DFT results

Compound; Symmetry; System; Functional; Result; expt.
cubic Li₂S (110); -; 4.0 Å thick film; r²SCAN; distance between the film's outermost nuclei 1.774 Å; -
rhombohedral CoFeMn₂; R3m, No. 160; -; GGA-PBEsol; net moment 0.25 μB per atom; -
rhombohedral ZrSe₂; R3̄m, No. 166; two-dimensional crystal, 2L; r2SCAN+D3(BJ); ionization potential 5.95 eV; ZrSe2 (P-3m1): ionisation energy = 6.12 eV (single crystal, (001) face, photoemission)
trigonal PtCo₄Ir (101̄0); P3̄m1, No. 164; 6.8 Å thick film; r²SCAN; net moment 1.47 μB per atom; -
NaLuPo2; R-3m; -; HSE; calculated smallest direct gap 2.081 eV; -
Ba2Cu2HfS5; C2/m; -; PET-MAD-S 1.6 (machine-learned potential); lowest optical phonon at the zone centre (negative if imaginary) 47.74 cm⁻¹; -
monoclinic V₂CaO₆; C2/m, No. 12; Ta_Ca, Ta doping level: 25%; PBEsol+DMFT; "largest lasting moment of a d shell in the paramagnet 0.598 μB; largest instantaneous moment of a d shell 1.586 μB"; -
Nb2Mo2S3Se5; P3m1; As substituting for Se (site 2 of 5), 1 in 15; r2SCAN+rVV10; substitution energy 1.52 eV; -